Calculated properties

formula; space group; system; method; remark; result; observed
CuInSnSe4; I-4; -; r²SCAN+rVV10; -; net magnetization 0.0 μB per atom; -
Fe8N; I4/mmm; -; r2SCAN meta-GGA; -; "site magnetic moment (max.) 3.02 μB; saturation magnetic polarisation Js 2.43 T; abs((N_↑ − N_↓)/(N_↑ + N_↓)) at EF 39 %; ferromagnetic stabilization energy relative to the lowest competing magnetic order 223.1 meV per magnetic atom"; ordered moment = 2.8 μB (α'', powder, for Fe, 298 K, average over Fe sites, approximate, neutron diffraction), saturation magnetisation = 2.3 T (α'' tetragonal, bulk)
MnGaGe; P4/nmm; double counting: fixed, bands: r2scan, kelvin: 300; r²SCAN+DMFT at 300 K with a fixed double counting, paramagnetic; -; "DMFT spectral gap in the paramagnetic state 0.0 eV; largest PM-state long-lived site magnetic moment along one axis calculated with DMFT 2.21 μB; highest DMFT-calculated instantaneous local moment along the quantization axis 2.82 μB"; -
AgBiSCl2; Cmcm; -; HSE06 hybrid DFT; -; "calculated minimum direct band gap 1.97 eV; calculated band gap including spin-orbit coupling 1.54 eV"; -
scandium oxysulphide; P63/mmc; -; r²SCAN+rVV10; -; volume per atom 13 Å³ per atom; volume = 13.43 Å³/atom (diffraction)
lanthanum iron oxide perovskite; Pnma; -; r²SCAN+U+rVV10; -; bulk modulus K 181 GPa; bulk modulus = 172 GPa (high-pressure diffraction)
FeGaAl; I4mm; -; r2SCAN meta-GGA; -; "crystal density 6.53 g cm⁻³; decomposition energy ΔEd (compound minus competing phases) 68 meV/atom; cohesive energy (E_coh) 3.82 eV per atom; total density of states (TDOS) at EF 0.03 per eV per atom"; -
FeCo4Ni7; P-1; -; PBEsol+DMFT at 600 K with a fixed double counting; -; proportion of states on the magnetic ions at the poorer edge of the DMFT band gap, defined as 0 if the gap is absent or set by a broad band 0.00 %; -
TaPt3; P4/mmm; NM calculation; r2SCAN meta-GGA; -; E_form -0.7 eV per atom; -
BaSr2(AsO4)2; R-3m; element: O; r²SCAN, with a core hole; -; "average O 1s binding energy (core-hole method) 528.38 eV; site-to-site spread in O 1s binding energy (max − min) 0.18 eV"; -
CNS2F5 (01-1) surface; P-1; -; r²SCAN+rVV10; -; surface energy γ 0.1 J/m2; -
chalcopyrite magnesium silicon diphosphide; I-42d; -; diffusion Monte Carlo on cohesion (with LDA's fixed nodes, against r²SCAN); -; change in cohesive energy on going from DFT to diffusion QMC -0.03 eV per atom; -
cadmium diarsenide; I4122; -; r2SCAN meta-GGA; -; "crystal density 5.71 g cm⁻³; decomposition energy ΔEd (compound minus competing phases) -31 meV/atom; cohesive energy (E_coh) 2.42 eV per atom"; density = 5.64 g/cm³ (tetragonal)
Sr2MgH6; P-3m1; ion: H, by: vacancy, directions: 1; a search for hops corrected in HSE06 (with a learned potential, which alone relaxed some or all structures); -; HSE06 hybrid-functional diffusion barrier of hydrogen vacancies along the easiest route 0.04 eV; -
orthorhombic potassium arsenate monobasic; -; -; HSE06 hybrid DFT; -; calculated band-gap energy 6.1 eV; -
ZrVMo; Imma; (031) surface; r2SCAN meta-GGA; -; work function Φ 3.6 eV; -
Y2Hf2N3; R-3m; -; r2SCAN meta-GGA; the magnetic order is undecided; "site magnetic moment (max.) 0.07 μB; saturation magnetic polarisation Js 0.06 T; abs((N_↑ − N_↓)/(N_↑ + N_↓)) at EF 9 %"; -
hexagonal dilithium peroxide; -; -; r²SCAN+rVV10; -; net magnetization 0.0 μB per atom; -
antifluorite disodium selenide (111) surface; -; -; r²SCAN+rVV10; -; ionisation energy 4.2 eV; -
spinel zinc indate; Fd-3m; -; a learned potential, quasi-harmonic to first order, on a structure that the potential relaxed and DFT didn't; -; axial thermal expansivity (1/c)(dc/dT) at 300 K from an ML potential 5.8 ppm/°C; -
Rh5AgZn6; Immm; -; r2SCAN meta-GGA; -; E_form -0.4 eV per atom; -
Na6MgCl8; Fm-3m; -; r2SCAN meta-GGA; -; net magnetization 0.0 μB per atom; -
RbSrCl3; R-3; -; r²SCAN+rVV10; -; volume per atom 35 Å³ per atom; -
CaBe2P2; P-3m1; -; r2SCAN meta-GGA; -; E_form -0.9 eV per atom; -